DFT results

InGaSSe (R3m), isolated sheet, 1 monolayer by PBE+D3(BJ) -> cleaving energy 0.29 J m⁻²
ScInAlN$_{3}$ (P3m1), neutral V$_{\mathrm{Al}}$, 24-site supercell, all Δμ = 0 relative to the elemental phases by rSCAN (remark: doubtful: it includes the strain energy of another functional's geometry) -> E$_{form}$ 7.71 eV
rhombohedral Al$_2$GaInO$_6$ (R3), substitutional Ge impurity at the Al site (site 1 of 2), 1 in 8 by PBE -> lattice parameter along the a axis 5.083 angstrom, lattice parameter c 13.83 angstrom, mean dopant–neighbour distance over the 6 closest atoms 1.968 angstrom, ΔV/V (per-atom volumes) 1.992 %
ordered Ba$_{0.5}$Sr$_{0.5}$F$_{2}$(11$\bar{2}$0) (R$\bar{3}$m), slab thickness = 6.5 Å by PBE -> specific surface energy 0.45 J m⁻²
Nb$_{2}$CO (R$\bar{3}$m) by PBEsol -> lattice parameter along the a axis 3.154 angstrom, lattice parameter c 15.61 angstrom
SnGe$_{2}$SiO$_{8}$ (Pm) by PBEsol -> hole effective mass (harmonic mean over directions) 1.341 mₑ
PtTe(11$\bar{2}$0) (R$\bar{3}$m), slab thickness = 7.9 Å by PBE (remark: doubtful: it includes the strain energy of another functional's geometry) -> specific surface energy 0.73 J m⁻²
ordered Mg$_{0.75}$Zn$_{0.25}$Se (Cm) by HSE06@PBE -> calculated energy band gap 3.05 eV
In (Im$\bar{3}$m) by PBE (remark: doubtful) -> DOS near E$_{F}$ (about ±0.4 eV) 0.538 states/eV per atom
Ti$_{5}$NiBPbSi (Pm) by MACE-MPA-0 (machine-learned potential) -> bulk modulus B 134 GPa
GaAl$_{2}$As$_{3}$(010) (Imm2), slab thickness = 6.0 Å by PBEsol -> mean nearest-neighbor separation 2.454 angstrom, slab thickness between the outermost nuclei 4.506 angstrom, shortest interatomic contact 2.439 angstrom
ordered Ge$_{0.5}$Si$_{2.5}$N$_{4}$ (I$\bar{4}$), Ga$_{\mathrm{Si}}$ (site 2 of 2), 1 of 10 replaced by PBE -> calculated widest band gap in the vicinity of the Fermi level 3.134 eV, calculated electronic gap between occupied and empty levels 0.000 eV
NaNO2 (Imm2), (010) surface, 8.2 Å film by HSE06@PBE -> calculated smallest direct gap 3.766 eV [experiment: bulk NaNO2 (Imm2): optical gap 3.14 eV (single crystal, 298 K, approximate, optical absorption edge)]
high quartz (SiO$_{2}$) by HSE06@PBE -> calculated energy band gap 7.36 eV [experiment: SiO2 (P3221): optical gap 9.65 eV (low-loss EELS onset)]
AgCuAl(100) (Imm2), slab thickness = 9.1 Å by r²SCAN+rVV10 -> calculated energy band gap 0.00 eV
W$_{2}$Ge$_{3}$ (I4/mmm), neutral Ge$_{\mathrm{W}}$, 25-atom simulation cell by PBEsol -> average nearest-neighbor outward relaxation at the defect site 0.064 angstrom, largest displacement of a host atom 0.121 angstrom
Sb4S3Te3 (Cm) by vdW-DF-C09 (remark: doubtful: it includes the strain energy of another functional's geometry) -> E$_{f}$ -0.28 eV atom⁻¹
WNbSi$_{4}$ (C2/m), Re$_{\mathrm{Nb}}$, 1 of 6 replaced by PBE -> DOS near E$_{F}$ (about ±0.4 eV) 0.247 states/eV per atom
RbCuTe(100) (P4/nmm), slab thickness = 11.8 Å by PBEsol -> ionisation energy 2.89 eV
MgCoF4 (Cmmm) by CHGNet 0.3.0 (machine-learned potential) -> V/N 11.8 Å^3/atom
TaCo$_{2}$Al(110) (P4/mmm), slab thickness = 7.9 Å by r²SCAN -> WF 4.60 eV
HfWO$_{4}$ (Pc) by LDA -> DOS near E$_{F}$ (about ±0.4 eV) 0.357 states/eV per atom
MoFe2B4 (Immm) by WC (remark: doubtful: it includes the strain energy of another functional's geometry) -> E$_{f}$ -0.47 eV atom⁻¹
Cd2ZnCl6 (C2/m), sheet, 2 layers by LDA -> electron affinity 4.49 eV